DFT results

Q: What does PET-OMAD-S (machine-learned potential) give for Cd<sub>4</sub>ZnTe<sub>5</sub> (I-4m2)?
A: The Hill shear modulus is 15.08 GPa, the VRH Young's modulus is 40.33 GPa, the c<sub>11</sub> is 64.93 GPa, the c<sub>12</sub> is 22.40 GPa, the c<sub>13</sub> is 35.99 GPa and the c<sub>33</sub> is 53.81 GPa.

Task: estimate the vdW-DF2 result for NiPtO<sub>3</sub> (R-3) (remark: doubtful).
Answer: CBM effective mass 3.39 m₀

Q: What does rigid-ion Morse (force field) give for K2NiF4-type strontium orthotitanate (+1.5% isotropic strain within the (110) plane)?
A: The V/N is 14 Å³/atom.
Measurements on unstrained Sr2TiO4 (I4/mmm) find a volume of 13.58 Å³/atom (diffraction).

Task: estimate the PBEsol result for Si<sub>4</sub>GeSn<sub>3</sub> (R3m) (-2% isotropic strain within the (0001) plane).
Answer: calculated energy band gap 0.0 eV

Q: What does r2SCAN give for Ti3W3Ge2Si (P-62m)?
A: The mean density of states in a window of roughly ±0.2 eV centred on E<sub>F</sub> is 0.737 states/eV per atom.

Task: estimate the PBEsol result for Sn<sub>2</sub>Cd<sub>4</sub>SeTe<sub>5</sub> (P3m1).
Answer: softest optical mode frequency at q = 0 (negative if unstable) 29.05 1/cm

Q: What does PET-OMAD-S (machine-learned potential) give for Sr<sub>2</sub>CdPbTe<sub>4</sub> (P2/m)?
A: The enthalpy of formation is -1.0 eV/atom.

Task: estimate the PBEsol result for Mg<sub>2</sub>HfZr<sub>3</sub>In<sub>6</sub> (I4mm) (at 4.5 GPa).
Answer: V/N 20 Å³/atom

Task: estimate the r2SCAN result for TaNbAgNi (P4mm).
Answer: basal-plane resistivity scaling figure of merit (ρ<sub>0λ</sub>) 11.90 10⁻¹⁶ Ω m² and out-of-plane (c-axis) ρλ product 19.21 10⁻¹⁶ Ω m²

Task: estimate the GW (G₀W₀@r2SCAN) result for ZnCd<sub>4</sub>SSe<sub>4</sub> (Imm2) (+4.5% shear deformation between [100] and [010]).
Answer: calculated energy band gap 1.6 eV

Task: estimate the r2SCAN result for HfCuSi<sub>2</sub> (P4/nmm).
Answer: softest optical mode frequency at q = 0 (negative if unstable) 108.2 1/cm

Q: What does PET-OMat-S (machine-learned potential) give for Ge9Si (R3m)?
A: The V/N is 24 Å³/atom.